Computed values

HSE run on ZrGd3O in P-4m2, no. 115, -3% uniaxial strain along [001] finished: average DOS within approximately ±0.4 eV of the Fermi level = 0.651 states/eV per atom, largest single-site spin moment (m_max) = 7.158 Bohr magnetons, elastic strain energy = 6.266 meV per atom, uniaxial stress σ (positive in tension) = -2.852 GPa
GGA-PBEsol run on CaPdAs in P-6m2 finished: formation energy = -0.96 eV atom⁻¹
rVV10 run on Sc2SiGeSe6 in R3 finished: electron band mass = 0.99 m₀
DFT-LDA run on Zr2BiKO6 in P4mm, no. 99 finished: calculated energy band gap = 2.93 eV
TM run on Ga3Cu2La in P6/mmm, no. 191 finished: average DOS within approximately ±0.2 eV of the Fermi level = 0.291 states/eV per atom
Stillinger-Weber (force field) run on Hg3CdTe4 in I-42m, no. 121, at 3 GPa finished: min. optical phonon freq. at Γ (imag. as negative) = 56.40 1/cm
DFT-LDA run on beta′-molybdenum trioxide in P21/c, no. 14 finished: calculated min. direct gap = 1.245 eV [measured: MoO3 (orthorhombic alpha-MoO3, Pnma): smallest direct gap = 3.2 eV (nanostructure, diffuse reflectance spectroscopy)]
vdW-DF3-opt2 run on fluorite-type nickel disilicide, -2.25% biaxial strain in the (110) plane finished: min. optical phonon freq. at Γ (imag. as negative) = 289.3 1/cm
DD-RSH-CAM run on PbBa2F6 in Immm, no. 71 finished: calculated energy band gap = 8.85 eV
r²SCAN run on Rh4Ti2SiGe in Cmmm, no. 65 finished: average DOS within approximately ±0.2 eV of the Fermi level = 0.371 states/eV per atom
WC run on Ti2C in R-3m (remark: doubtful: it includes the strain energy of another functional's geometry) finished: formation energy = -0.72 eV atom⁻¹
r²SCAN run on ScYCa4Se6 in C2/m, no. 12 finished: ρ = 4.348 g/cc, ⟨d_NN⟩ = 2.855 angstrom, unit-cell edge length a = 7.099 angstrom, b-axis lattice constant = 12.36 angstrom, unit cell dimension c = 7.098 angstrom, conventional unit-cell parameter β = 109.7 degrees
DFT-LDA run on Cu2SiS2Te in Imm2, no. 44 finished: hole effective mass m_h* harmonically averaged over directions = 0.285 m₀
GGA-PBEsol run on Al2In3P3As2 in R3m, no. 160, at 1.5 GPa finished: min. optical phonon freq. at Γ (imag. as negative) = 35.25 1/cm
r²SCAN run on Al2AuAgSe4 in I-4, no. 82 finished: electron band mass = 0.13 m₀
r²SCAN-L run on AlLu in Pm-3m, no. 221 finished: average volume per atom = 21.2 Å^3/atom